{"formula": "ordered In0.75Al0.25P0.5As0.5", "sg": "Cm, No. 8", "xc": "HSEsol", "calculated minimum direct band gap [eV]": 1.030}
{"formula": "strontium titanate", "sg": "P4mm, No. 99", "xc": "DFT-HSE06", "calculated minimum direct band gap [eV]": 3.714, "lab value": "SrTiO3 (cubic perovskite, Pm-3m): smallest direct gap = 3.75 eV (Γ-Γ)"}
{"formula": "In2Al3NP4", "sg": "Cm, No. 8", "case": "(010) biaxial strain, ε = -1%", "xc": "SCAN", "calculated minimum direct band gap [eV]": 1.269}
{"formula": "La2Zr2O7", "sg": "Fd-3m", "case": "-1% uniaxial strain along [111]", "xc": "PW91", "calculated minimum direct band gap [eV]": 3.910}
{"formula": "AlBN2", "sg": "P-4m2", "case": "-1% biaxial strain in the (110) plane", "xc": "RPBE+D3", "calculated minimum direct band gap [eV]": 3.037}
{"formula": "Sc3SbSe3Te3", "sg": "Pm, No. 6", "xc": "PBE+D3(BJ)", "calculated minimum direct band gap [eV]": 0.891}
{"formula": "ordered Ba0.5Sr0.5ZrO3", "sg": "Amm2, No. 38", "case": "(001) biaxial strain, ε = +3%", "xc": "HSE06@PBE", "calculated minimum direct band gap [eV]": 5.085}
{"formula": "ordered Ge0.9Si0.1", "sg": "R3m, No. 160", "case": "uniaxial ε_[11-20] = +2%, ε_⊥ = 0", "xc": "DFT-r2SCAN", "calculated minimum direct band gap [eV]": 0.453}
{"formula": "CSi9", "sg": "I-4, No. 82", "case": "+3% shear, axes [100] and [001]", "xc": "HSE03", "calculated minimum direct band gap [eV]": 1.461}
{"formula": "ordered ZnS0.25Se0.5Te0.25", "sg": "Pmm2, No. 25", "case": "uniaxial ε_[100] = +2%, ε_⊥ = 0", "xc": "HSE03", "calculated minimum direct band gap [eV]": 1.841}
{"formula": "ZrSiO4", "sg": "Cmmm", "xc": "HSEsol", "calculated minimum direct band gap [eV]": 3.089}
{"formula": "ordered In0.5Ga0.5N", "sg": "P3m1, No. 156", "xc": "GW (G₀W₀@PBEsol)", "calculated minimum direct band gap [eV]": 0.998, "lab value": "In0.5Ga0.5N (alloy, wurtzite, P63mc): band gap = 1.75 eV (film, 295 K, optical absorption)"}
{"formula": "H2HfTeO6", "sg": "R-3, No. 148", "xc": "HSE06@PBE", "calculated minimum direct band gap [eV]": 4.863}
{"formula": "ordered Mg0.5Hg0.5Se", "sg": "P3m1, No. 156", "case": "-0.75% strain applied along the [1-100] axis", "xc": "GW (G₀W₀@PBE)", "calculated minimum direct band gap [eV]": 0.805}
{"formula": "ordered Ge0.5Si0.5O2", "sg": "F-43m, No. 216", "case": "in the SnSiO4 lattice", "xc": "DFT-r2SCAN", "calculated minimum direct band gap [eV]": 2.822}
{"formula": "W3Se5S", "case": "two-dimensional (2D) nanosheet, strained +1% along both in-plane axes", "xc": "revPBE", "calculated minimum direct band gap [eV]": 1.432}
{"formula": "Ga3SeS2", "sg": "C2/m, No. 12", "case": "(010) biaxial strain, ε = +1.6%", "xc": "HSE06@PBE", "calculated minimum direct band gap [eV]": 2.000}
{"formula": "ordered Ba0.5Ca0.5HfO3", "sg": "Amm2, No. 38", "case": "in the BaSrHf2O6 lattice", "xc": "PBE0", "calculated minimum direct band gap [eV]": 6.402}
{"formula": "WSeTe", "sg": "P-3m1, No. 164", "xc": "RPBE", "calculated minimum direct band gap [eV]": 1.363}
{"formula": "half-Heusler LuNiBi", "sg": "F-43m", "xc": "DFT-HSE06", "remark": "doubtful: the run may have ended in a false, metastable or unconverged electronic or spin state", "calculated minimum direct band gap [eV]": 0.982}
{"formula": "In2SeS", "sg": "Pmn21", "case": "+1.6% biaxial strain in the (001) plane", "xc": "GW (G₀W₀@PBE)", "calculated minimum direct band gap [eV]": 2.219}
{"formula": "Ga5AlN6", "sg": "Cm, No. 8", "case": "at 5 GPa", "xc": "HSE06@PBE", "calculated minimum direct band gap [eV]": 3.522}
{"formula": "YAgTe2", "sg": "P-421m", "case": "+2% uniaxial strain along [110]", "xc": "DFT-PBEsol", "calculated minimum direct band gap [eV]": 0.807}
{"formula": "Mg2ZnO3", "sg": "P-3m1, No. 164", "xc": "HSE06@PBE", "calculated minimum direct band gap [eV]": 5.089}
{"formula": "lanthanum yttrium oxide", "sg": "C2/m, No. 12", "case": "(001) biaxial strain, ε = -3%", "xc": "HSE06@PBE", "calculated minimum direct band gap [eV]": 5.917}
{"formula": "zinc-blende germanium carbide", "sg": "F-43m, No. 216", "case": "(110) biaxial strain, ε = -2.25%", "xc": "HSE06@PBE", "calculated minimum direct band gap [eV]": 4.795}
{"formula": "TiO2(B)", "sg": "C2/m", "case": "+1.5% uniaxial strain along [010]", "xc": "vdW-DF-cx", "calculated minimum direct band gap [eV]": 2.945, "lab value": "unstrained TiO2 (anatase, I41/amd): smallest direct gap = 3.5 eV"}
{"formula": "Al2PAs", "sg": "R3m", "case": "+1.5% biaxial strain in the (0001) plane", "xc": "HSE06@PBE", "calculated minimum direct band gap [eV]": 2.755}
{"formula": "ordered AgTa0.5Nb0.5O3", "sg": "R3, No. 146", "xc": "HSE06@PBE", "calculated minimum direct band gap [eV]": 3.760}
{"formula": "layered hexagonal AlN", "sg": "P63/mmc", "xc": "HSE06@PBE", "calculated minimum direct band gap [eV]": 4.715, "lab value": "AlN (F-43m): smallest direct gap = 5.93 eV (film, spectroscopic ellipsometry)"}
{"formula": "lithium aluminate", "sg": "P4mm, No. 99", "xc": "DFT-HSE06", "calculated minimum direct band gap [eV]": 3.181}
{"formula": "ordered GeZr0.5Ti0.5O3", "sg": "Fm-3m, No. 225", "xc": "GW (G₀W₀@PBE)", "calculated minimum direct band gap [eV]": 1.823}